{"compound": "C40 vanadium disilicide", "method": "AM05", "speed of sound for longitudinal waves [km/s]": 9.18, "transverse acoustic velocity [km/s]": 5.75, "T_D [K]": 815, "lab value": "longitudinal speed of sound 8.76 km/s (by ultrasonic measurement), transverse speed of sound 5.54 km/s (by ultrasonic measurement), Debye temperature 560 K (calorimetric)"}
{"compound": "orthorhombic LuNiC₂", "space_group": "No. 38", "method": "DFT-PBE", "speed of sound for longitudinal waves [km/s]": 5.68, "transverse acoustic velocity [km/s]": 3.29, "T_D [K]": 475, "lab value": "LuNiC2 (monoclinic CDW superstructure, Cm): Debye temperature 500 K (single crystal, calorimetric, low temperature specific heat)"}